Computed values

| compound | space group | system | experiment | theory | remark | result |
|---|---|---|---|---|---|---|
| BrCaO₆Rh | P312, #149 | - | - | SevenNet-0 (machine-learned potential) | - | lowest optical-branch frequency at the BZ center (negative for an imaginary mode) 106.5 cm-1 |
| CN₅Zr₆ | P4/mmm, #123 | - | - | TM | - | density of states within about 0.4 eV of the Fermi energy 0.299 states/eV per atom |
| Mg2PtZn | P63/mmc | - | - | HSE | - | cell volume per atom 18 Å³ per atom |
| C₃F₃La₂O₉Y | Amm2, #38 | - | - | GGA-PBEsol | doubtful: the cell and its end members may not have kept one structure | enthalpy of mixing ΔH_mix from the P-62m end members LaCO₃F and YCO₃F 6.407 meV atom⁻¹ |
| Cu₃IrMg₂ | R-3m, #166 | - | - | GGA-PBEsol | without LO-TO splitting | highest optical phonon frequency at Γ 328 cm-1 |
| LiNOZr | Pmmn, #59 | - | - | GGA-PBEsol | doubtful | directional harmonic mean hole mass ⟨1/mh*⟩⁻¹ 0.456 m0 |
| AlKTe₂ | I4/mcm, #140 | - | - | GW (G0W0 from r2SCAN) | - | computed minimum direct band gap 3.133 eV |
| 4H-Ag | P63/mmc | -1% biaxial strain in the (0001) plane | unstrained Ag (P63/mmc): volume = 18.04 Å³/atom (diffraction) | GFN1-xTB (tight binding) | - | cell volume per atom 19 Å³ per atom |
| C₂NbSiTi₂ | P-6m2, #187 | - | - | r2SCAN+D3(BJ)-ATM | - | formation energy per atom -0.9 eV atom⁻¹ |
| Hf₃SSe₄Te | P3m1, #156 | - | - | rVV10 | - | C33 42.82 GPa; C44 10.81 GPa; νH 0.239 |
| AsHgP | P3m1, #156 | - | - | HSE | doubtful: the gap is so narrow that the bands may be crossed or inverted | computed band gap Eg 0.1 eV |
| PbSSeSn | P2/m, #10 | uniaxial strain ∥ [100]: -1% | - | HSE | - | cell volume per atom 27 Å³ per atom |